Computed values

We ran r²SCAN on pyrite-type PdSe2 and found that its atomic volume is 20 A^3/atom. Measurements on PdSe2 (Pbca) find a volume of 21.20 Å³/atom (diffraction).

When orthorhombic EuAu in Cmcm, #63 (biaxially strained by -1.6% in the (001) plane) is calculated with GGA-PBEsol, the atomic volume is 25 A^3/atom.

We ran LDA on In5GaNAs5 in Cm (at 6 GPa) and found that its atomic volume is 23 A^3/atom.

When trigonal CdZrF6 in P-31c, #163 (biaxially strained by -0.5% in the (0001) plane) is calculated with HSE, the atomic volume is 17 A^3/atom.

We ran GGA-PBEsol on Rh3IrAl4 in P4/mmm (at 2.5 GPa) and found that its atomic volume is 13 A^3/atom.

We ran GGA-PBEsol on Ta2Mo2CN3 in P3m1 (-1% uniaxial strain along [0001]) and found that its atomic volume is 10 A^3/atom.

When Co2Pt2Ni3 in Cmmm is calculated with GGA-PBEsol, the atomic volume is 12 A^3/atom.

We ran GGA-PBEsol on tetragonal SrCuOF in P4/nmm, #129 and found that its atomic volume is 13 A^3/atom.

We ran rVV10 on triclinic C4H6N4O3Se2 in P-1, #2 (biaxially strained by -2.4% in the (100) plane) and found that its atomic volume is 11 A^3/atom.

When alpha-As2Te3 in C2/m, #12 (biaxially strained by -2.4% in the (100) plane) is calculated with rev-vdW-DF2, the atomic volume is 28 A^3/atom. Measurements on unstrained As2Te3 (C2/m) find a volume of 28.47 Å³/atom (diffraction).

We ran MS-B86bl on tetragonal Co5Mo3 in P4/mmm, #123 (remark: not the ground state) and found that its atomic volume is 13 A^3/atom.

We ran r²SCAN on hexagonal MgZrS2 in P63/mmc, #194 and found that its atomic volume is 18 A^3/atom.

When cubic La2Si2O7 in Fd-3m, #227 is calculated with GGA-PBEsol, the atomic volume is 11 A^3/atom. In the lab, La2Si2O7 (P-1) shows a volume of 13.17 Å³/atom (diffraction).

When Rb3SeO4F in I4/mcm is calculated with GGA-PBEsol, the atomic volume is 19 A^3/atom.

When monoclinic CCl3F3Si in C2/m, #12 (1 GPa) is calculated with BEEF-vdW, the atomic volume is 20 A^3/atom. In experiments on CCl3F3Si (C2/m) at ambient pressure, the volume is 21.24 Å³/atom (diffraction).

When monoclinic K2NaAg3C6 in C2/m, #12 is calculated with MACE-MPA-0 (machine-learned potential), the atomic volume is 23 A^3/atom.